hexagonal CeHI2 [P6_3/mmc] by r2SCAN-L → density of states within about 0.2 eV of the Fermi energy 1.404 states/eV per atom, electron spin polarization in an energy window around EF 100 %, highest spin magnetic moment among all atomic sites 0.958 Bohr magnetons
hexagonal platinum monogermanide [P6_3/mmc] by AM05 → density of states within about 0.2 eV of the Fermi energy 0.430 states/eV per atom
NaBaTiBiO6 [F-43m] by evGW0@r2SCAN → calculated minimum direct energy gap 2.814 eV
orthorhombic MoNb2O8 [Cmm2] by PBEsol0 → calculated bandgap 3.19 eV
monoclinic W2Si3 [C2/m] by DFT (r2SCAN) → density of states within about 0.2 eV of the Fermi energy 0.418 states/eV per atom
orthorhombic Pd2Co2Si [Cmmm] by DFT-PBEsol → cell volume per atom 13.2 A^3/atom
tetragonal Mo3Ta5 [P4/mmm] by EAM (force field) → cell volume per atom 17.0 A^3/atom
orthorhombic Ti2TaC [Cmmm] by PET-OMat-S (machine-learned potential) → Voigt–Reuss–Hill shear modulus 87.90 GPa, modulus of elasticity (Hill average) 221.7 GPa, ν_VRH 0.261, isotropic aggregate VP 5.737 km/s, vt (polycrystal) 3.261 km/s, Debye temperature from elastic constants 442.6 K
triclinic In3Sc3Sb2Se4 [P-1] by DFT (r2SCAN) → density ρ 5.474 g/cm³, mean nearest-neighbour distance 2.765 angstrom, unit-cell edge length a 6.957 angstrom, unit cell dimension b 7.154 angstrom, unit-cell parameter c 7.424 angstrom, avg. NN distance at the Se site (6 neighbors) 2.985 angstrom
orthorhombic Ga6AsP5 [C222] by DFT-PBEsol → E_f -0.39 eV/atom
alpha-PbO2-type germanium(IV) oxide, -2% biaxial strain in the (010) plane by SevenNet-0 (machine-learned potential) → cell volume per atom 9.3 A^3/atom; vs measured: unstrained GeO2 (P42/mnm): volume 9.20 Å³/atom (diffraction)
orthorhombic Zn2AuLaSi [Imm2], +2.4% uniaxial strain along [100] by DFT (r2SCAN) → unit-cell edge length a 4.368 angstrom, unit cell dimension b 4.294 angstrom, unit-cell parameter c 10.42 angstrom, density ρ 8.408 g/cm³, mean nearest-neighbour distance 2.645 angstrom, minimum distance from Au to its nearest neighbors 2.525 angstrom